Calculated properties

Calculations on TaMo (Cmmm, #65) (under biaxial strain of +1.6% in the (001) plane) with MACE-MPA-0 (machine-learned potential) yield a volume of 17.1 Å^3/atom.
With HSE06, we obtain for Mg2ZrSiO6 (R3) a calculated E_g (direct) of 6.450 eV.
Calculations on ordered Mg0.25Zn0.75O (P3m1, #156) (under biaxial strain of -0.75% in the (10-10) plane) with vdW-DF-C09 yield a calculated E_g of 1.17 eV. In experiments on Mg0.25Zn0.75O (alloy, wurtzite, P63mc), the band gap is 3.8 eV (film, 300 K, optical absorption).
Calculations on WMo3S8 (P-6m2) with rev-vdW-DF2 (remark: without LO-TO splitting) yield a highest phonon wavenumber at q = 0 (without LO–TO splitting) of 461 cm⁻¹.
Calculations on KInTe2 (I4/mcm, #140) with PBEsol (remark: doubtful) yield a one-third of the trace of the high-frequency dielectric tensor of 8.188 and a long-wavelength index of refraction (isotropic average) of 2.861.
With PET-MAD-S 1.6+D3(BJ) (machine-learned potential), we obtain for LuSc5Ta2O14 (C2, #5) (+3.6% equibiaxial strain in (001), other strain components zero) an E(ε) − E(0) of 29.86 meV/atom and an average in-plane stress (σ_xx + σ_yy)/2 (tensile > 0) of 10.46 GPa.
With r2SCAN+rVV10, we obtain for CuIn (R-3m, #166) (remark: doubtful) an average Fermi velocity of 11.01 10⁵ m/s.
Calculations on ordered GaSb0.75As0.25 (Cm, #8) (under biaxial strain of +1% in the (001) plane) with PBE yield a volume of 28.8 Å^3/atom.
Calculations on W3Pt (Pm-3m, #221) (cell parameters taken from Fe3Pt) with vdW-DF-cx yield a D(E) averaged from about 0.2 eV below to about 0.2 eV above E_F of 0.597 states/eV per atom and an average Fermi velocity of 8.145 10⁵ m/s.
Calculations on Ba2TiRuO6 (P4/mmm) (on the lattice of Sr2TiRuO6) with PBE yield a nearest-neighbor distance averaged over all atoms of 2.125 Å and a Ba-site bond length averaged over the 12 nearest neighbours of 2.788 Å.
Calculations on Zr2OsCo3 (R-3m) with MACE-MPA-0 (machine-learned potential) yield a formation energy of -0.34 eV/atom.
Calculations on B3NP2 (Imm2, #44) (under biaxial strain of +1% in the (100) plane) with LDA (remark: doubtful) yield an average electron effective mass of 0.40 m_0.
With LDA, we obtain for rock salt stannous sulfide (external pressure of 2 GPa) a volume of 22.4 Å^3/atom. When SnS (Fm-3m) at ambient pressure is measured, the volume is 24.39 Å³/atom (diffraction).
With PBE+U, we obtain for BaSrZr2O6 (Imm2) an average electron effective mass of 0.65 m_0.
Calculations on K3FeF6 (Fm-3m, #225) with PBEsol yield a largest local magnetic moment (spin contribution) of 4.130 μ_B.
Calculations on ordered GaTe0.25Se0.75 (P3m1, #156) with r2SCAN+rVV10 (remark: without LO-TO splitting) yield a highest phonon wavenumber at q = 0 (without LO–TO splitting) of 306 cm⁻¹.